Calculated properties

Sc3Hf3Ru8Bi2 [No. 221] was studied in PBEsol, where its volume per atom equals 16.5 Å^3/atom. The (120) surface plane of SrCa3GeSi [No. 31] was studied in the study of adsorption in HSE06+D4 (starting from r2SCAN's structures) (remark: at this coverage), where its ΔE_O* (HSE06+D4) equals -2.30 eV. Within HSE06, Ba4TiBi4 [No. 114] is found to have a theoretical band gap of 1.39 eV. Within r2SCAN, the (110) surface of MoAlSi [Fdd2] is found to have a work function Φ of 4.52 eV. WTeS [No. 186] was studied in r2SCAN, where its volume per atom equals 22.3 Å^3/atom. Within HSE06, In4TaF9 [No. 215] is found to have a theoretical band gap of 1.74 eV. The (0001) surface plane of Li6Ga5N7 [No. 160] was studied in r2SCAN (remark: may be polar), where its surface energy σ equals 0.86 J m-2. Within r2SCAN+U, Tl2WO6 [No. 150] is found to have a shear modulus G of 27 GPa and a Young's modulus (Y) of 77 GPa. Within r2SCAN, SrSc39O5N35 [No. 83] is found to have a bulk modulus K of 206 GPa. K4Sc14Se21 [No. 12] was studied in r2SCAN, where its volume per atom equals 25.8 Å^3/atom. BaLuHO2 [No. 74] was studied in DD-RSH-CAM with spin-orbit coupling, where its theoretical band gap equals 5.17 eV. Ti2InN [No. 166] was studied in r2SCAN, where its ΔHf equals -1.16 eV atom⁻¹. Within r2SCAN, TbIrGa [No. 62] (remark: 4f levels left out) is found to have a theoretical band gap of 0.00 eV. Within r2SCAN, Ti4Ge2C3 [No. 164] is found to have a volume per atom of 12.5 Å^3/atom. Within r2SCAN, TiMo3C4 [No. 6] is found to have a total magnetic moment per atom of 0.00 Bohr magnetons per atom. Ra3Ba13O16 [No. 229] was studied in r2SCAN, where its volume per atom equals 21.7 Å^3/atom. Within r2SCAN, IrVO4 [No. 65] (remark: the magnetic order is undecided) is found to have a largest local moment of 0.80 μB, a μ_0M_s of 0.13 T, a Fermi-level spin polarization magnitude of 32 % and an energy gain of the FM state over the most stable alternative spin configuration of 0.0 meV per magnetic atom. Within r2SCAN, the (100) surface plane of K2AgSbO4 [No. 123] is found to have a surface energy σ of 0.65 J m-2. Within r2SCAN+U+rVV10, the (001) surface plane of Mn3H13P7O17 [No. 1] is found to have a surface energy σ of 0.04 J m-2. The (011) surface of Yb2NiCdSn2 [Pmc21] was studied in r2SCAN, where its r2SCAN molecular adsorption energy of NH3 equals -1.00 eV. Within r2SCAN, Nb5Pd4Au6 [P42/n] is found to have a total magnetic moment per atom of 0.00 Bohr magnetons per atom. Within r2SCAN+rVV10, Ca3TeSe2 [No. 194] is found to have a theoretical density of 4.04 g/cm³, a formation energy ΔEcp relative to the most competing phases of 26 meV/atom and a crystal binding energy relative to isolated atoms of 4.60 eV atom⁻¹. Within HSE06, hexagonal GaTe [No. 194] is found to have a theoretical smallest direct gap of 1.48 eV and a theoretical band gap including spin-orbit coupling of 0.78 eV. When GaTe (P63/mmc) is measured, the smallest direct gap is 1.45 eV (film, optical transmission). Ca3Cu3BiP2 [No. 63] (spin-restricted) was studied in r2SCANh, where its theoretical band gap equals 0.50 eV. Within r2SCAN+rVV10, CuCrO4 [No. 63] is found to have a theoretical density of 4.36 g/cm³, a formation energy ΔEcp relative to the most competing phases of 8 meV/atom and a crystal binding energy relative to isolated atoms of 4.68 eV atom⁻¹. The (10-10) surface plane of CrZr2VN4 [No. 194] was studied in r2SCAN, where its surface energy σ equals 1.51 J m-2. Within r2SCAN, Zr6Sn3C4 [No. 194] is found to have a theoretical density of 7.10 g/cm³, a formation energy ΔEcp relative to the most competing phases of 39 meV/atom, a crystal binding energy relative to isolated atoms of 6.54 eV atom⁻¹ and a DOS at the Fermi level of 0.27 per eV per atom. Within r2SCAN+rVV10, ordered TlBr0.25Cl0.75 [No. 229] is found to have a theoretical band gap of 2.24 eV. Within r2SCAN, AgSc15O16(SeO3)8 [P1] is found to have a theoretical density of 3.95 g/cm³, a formation energy ΔEcp relative to the most competing phases of 17 meV/atom and a crystal binding energy relative to isolated atoms of 5.67 eV atom⁻¹. Within r2SCAN+rVV10, the (2-1-13) surface of NaPb12MoS14 [R-3] is found to have a surface energy σ of 0.47 J m-2. Within PBEsol, U2Ni9Al [No. 71] (remark: the magnetic order is undecided) is found to have a largest local moment of 0.96 μB, a μ_0M_s of 0.00 T, a Fermi-level spin polarization magnitude of 0.00 % and an energy gain of the FM state over the most stable alternative spin configuration of -2 meV per magnetic atom. GdCuHg10Se4S8 [No. 1] was studied in r2SCANh, where its ΔHf equals -0.43 eV atom⁻¹.